Calculated properties

B1 cadmium telluride
functional: hybrid DFT (HSE06)
total magnetic moment per atom: 0.00 μ_B/atom

AgI₄Na₂ (space group P1̄)
functional: DFT (r2SCAN)
heat of formation: -0.84 eV/atom

iron oxybromide (space group Pmmn)
functional: r²SCAN+U+rVV10
average volume per atom: 18.0 Å3/atom

Mn4Te3Se (space group I-42m)
functional: DFT (r2SCAN)
heat of formation: -0.67 eV/atom

manganese(III) fluoride (space group P6/mmm)
functional: r²SCAN+U
maximum atomic magnetic moment μ_max: 3.47 μB
magnetization: 0.76 T
modulus of the electron spin polarization P(E_F): 100 %
FM stabilisation energy against the most favourable competing order: 18 meV per magnetic atom
observed: MnF3 (monoclinic, C2/c): ordered moment = 4 μB (for Mn, neutron diffraction)

ZnNiMnO4 (space group Imma)
functional: DFT (PBE)
maximum atomic magnetic moment μ_max: 2.35 μB
magnetization: 0.16 T
modulus of the electron spin polarization P(E_F): 97 %
FM stabilisation energy against the most favourable competing order: -85 meV per magnetic atom
observed: ZnNiMnO4 (spinel, Fd-3m): saturation moment per atom = 0.124 μB (4.2 K)

CoFeO₅P (space group C2/c)
functional: r²SCAN+rVV10
average volume per atom: 10.9 Å3/atom
observed: CoFeO5P (Pnma): volume = 10.90 Å³/atom (diffraction)

BiF₄Li (space group I4₁/a)
functional: hybrid DFT (HSE06)
total magnetic moment per atom: 0.00 μ_B/atom